DFT results

Sc2CdO [R3m, rhombohedral] | r²SCAN | resistivity at 300 K: 57.7 μΩ cm
AlWNb2C2 [P63mc, hexagonal] | r²SCAN | resistivity at 300 K: 66.7 μΩ cm
TiTa3V2N6 [R32] | r²SCAN | resistivity at 300 K: 45.6 μΩ cm
Cu5In [R32] | r²SCAN | resistivity at 300 K: 4.5 μΩ cm
Cu3Ti5 [P4/mmm, tetragonal] | r²SCAN | resistivity at 300 K: 41.5 μΩ cm
orthorhombic SnTi3 | PBEsol | resistivity at 300 K: 87.2 μΩ cm
Sn2ScLa2 [Immm, orthorhombic], constrained to the La2ScGe2 lattice | r²SCAN | resistivity at 300 K: 50.7 μΩ cm
In5PdZr [P4/mmm, tetragonal] | PBEsol | resistivity at 300 K: 36.1 μΩ cm
W2P3 [P-6m2, hexagonal] | r²SCAN | resistivity at 300 K: 36.9 μΩ cm
Co3NiSi8 [Pm-3m], +4.5% biaxial strain in the (110) plane | PBEsol | resistivity at 300 K: 16.2 μΩ cm
V5Nb [P-3m1, trigonal] | PBEsol (remark: doubtful) | resistivity at 300 K: 40.6 μΩ cm
Ga4Mg [I4/m, tetragonal] | PBEsol | resistivity at 300 K: 13.2 μΩ cm
Hf3MoC2Si2 [P3m1] | r²SCAN | resistivity at 300 K: 38.3 μΩ cm
Al5CuRu4 [P-6m2, hexagonal] | PBEsol | resistivity at 300 K: 11.0 μΩ cm
ZnSc3O [Pm-3m, cubic] | r²SCAN | resistivity at 300 K: 23.9 μΩ cm
LaZn [Imma] | PBEsol | resistivity at 300 K: 50.1 μΩ cm
NiTaSi [F-43m, cubic], biaxially strained by -2% in the (001) plane | PBEsol | resistivity at 300 K: 55.9 μΩ cm
Hf2CAs [P63/mmc, hexagonal] | PBEsol | resistivity at 300 K: 40.3 μΩ cm
AlAgTa [I4mm, tetragonal], constrained to the TaPtAl lattice | PBEsol | resistivity at 300 K: 25.9 μΩ cm
Heusler SnPd2Lu | r²SCAN | resistivity at 300 K: 43.6 μΩ cm [measured: resistivity 64.4 μΩ cm (polycrystal, 300 K, ac van der Pauw four-probe)]
GaMo2C MAX phase | PBEsol | resistivity at 300 K: 26.1 μΩ cm
δ-AuSn [P63/mmc], +0.5% uniaxial strain along [11-20] | r²SCAN (remark: doubtful: the k-mesh, or the interpolation on it, may be too coarse) | resistivity at 300 K: 11.9 μΩ cm [measured: unstrained AuSn (P63/mmc): resistivity 8 μΩ cm (298 K)]
VB3 [R-3m, rhombohedral], constrained to the WB3 lattice | PBEsol | resistivity at 300 K: 45.5 μΩ cm
AlNiP [F-43m, cubic] | r²SCAN | resistivity at 300 K: 26.4 μΩ cm